Calculated properties

[PBE] Sr2Ni2Sn in C2/c: largest spin moment on one atom = 0.000 μB
[PBE+U] Cs2NiF5 in No. 12: net moment = 0.0 μB/atom
[PBEsol] La2FeScO6 in No. 123: lattice constant a = 3.939 Å, lattice constant c = 7.748 Å, density = 6.557 g/cm³, mean distance to the nearest neighbour = 2.080 Å
[PBE] Mg2Sn2As3 in No. 160, -1% biaxial strain in the (10-10) plane: strain normal to the (10-10) plane = 0.729 %
[PBEsol] ordered SrZr0.5Hf0.5O3 in No. 123, at 16 GPa: volume = 13 Å³/atom
[PBE] YGdO3 in P3m1, +2% uniaxial strain along [1-100]: largest spin moment on one atom = 6.879 μB
[MACE-MPA-0 (machine-learned potential)] BaNi2PAs in P4mm: bulk modulus = 82 GPa
[GFN1-xTB (tight binding)] ordered Sn0.25Ge0.125Si0.625 in No. 6, +1.5% biaxial strain in the (100) plane: energy relative to the unstrained cell = 4.759 meV/atom, mean in-plane stress, positive in tension = 2.040 GPa
[PBE+U] Ni2Ge2O7 in No. 12: volume = 12 Å³/atom
[LDA] KNbCl6 in No. 216, +2.4% biaxial strain in the (001) plane, other dimensions held (remark: without LO-TO splitting): top optical phonon = 373 cm-1
[LDA] Mn6NaZnN2 in No. 123: density of states within about 0.2 eV of the Fermi level = 0.983 states/eV per atom, spin polarisation near the Fermi level = -10.93 %, largest spin moment on one atom = 2.485 μB
[PBEsol] ordered InTe0.5Se0.5, sheet, +1.5% biaxial strain in its plane (remark: doubtful): electron affinity = 4.3 eV
[LDA+U] cubic double perovskite Sr2CrMoO6 (remark: doubtful): density of states within about 0.2 eV of the Fermi level = 0.236 states/eV per atom, spin polarisation near the Fermi level = -100 %, largest spin moment on one atom = 2.737 μB
[LAK] ordered Mo0.5W0.5SSe in No. 187: computed band gap = 1.0 eV; vs lab value: Mo0.5W0.5SSe (alloy, P63/mmc): optical gap 1.74 eV (nanostructure, UV-Vis absorbance)
[PBE] MnLi2Sn in No. 225: energy of formation = 0.0 eV/atom
[PBEsol] Pb5Se2Te3 in C2/m, -1% biaxial strain in the (001) plane: energy relative to the unstrained cell = 2.035 meV/atom, mean in-plane stress, positive in tension = -1.035 GPa
[MACE-MPA-0+D3(BJ) (machine-learned potential)] Ga3Al3As5Sb in No. 8, +1% biaxial strain in the (001) plane: volume = 24 Å³/atom
[r²SCAN] VCr3C4 in No. 47: net moment = 0.7 μB/atom
[PBEsol] CuAu2In3 in No. 156: volume = 20 Å³/atom
[rev-vdW-DF2] W3TaS5Se3 in No. 156, on the lattice of W3VS5Se3: computed band gap = 0.0 eV
[PET-OMAD-S (machine-learned potential)] ordered Sn0.5Ge0.5O2 in No. 119: volume = 12 Å³/atom
[PBE] CdSiSb2 in P4/mmm, on the lattice of ZnSiSb2 (remark: doubtful): mean Fermi velocity = 9.294 10⁵ m/s
[PBE] Dy2CoSi2 in No. 12: volume = 19 Å³/atom; vs lab value: volume 18.75 Å³/atom (diffraction)
[PBEsol] Rb4GaNbF12 in P-3m1, on the lattice of Rb4GaVF12: computed smallest direct gap = 3.319 eV
[PBEsol] ordered PbZr0.5Ti0.5O3 in No. 160: static permittivity = 140; vs lab value: PbZr0.5Ti0.5O3 (alloy): static permittivity 1800
[LAK] BaO2 in No. 62, at 4.5 GPa (remark: doubtful): hole mass (harmonic mean over directions) = 2.448 m_e
[PET-MAD-S 1.6 (machine-learned potential)] HfNbCN in P-6m2 (remark: without LO-TO splitting): top optical phonon = 637 cm-1
[PBEsol] ordered Sn0.5Ge0.5Te in No. 10, P4/mmm order: volume = 29 Å³/atom
[SCAN] Ni2PI in No. 31: density of states within about 0.2 eV of the Fermi level = 0.542 states/eV per atom
[vdW-DF-cx] AuInSn2 in P-3m1: density of states within about 0.2 eV of the Fermi level = 0.367 states/eV per atom, mean Fermi velocity = 9.327 10⁵ m/s
[PBE] ordered Ta0.5Nb0.5C in No. 227: volume = 11 Å³/atom
[PBE] wurtzite HgSe, on the lattice of CdSe (remark: doubtful): elastic constant C44 = 10.13 GPa, Poisson's ratio (Hill average) = 0.395, longitudinal speed of sound in a polycrystal = 2.890 km/s, transverse speed of sound in a polycrystal = 1.204 km/s, elastic Debye temperature = 130.7 K; vs lab value: unstrained HgSe (F-43m): Poisson's ratio 0.361 (isotropic average of measured elastic constants), Debye temperature 151 K (from elastic constants, 10 MHz pulse-echo elastic constants)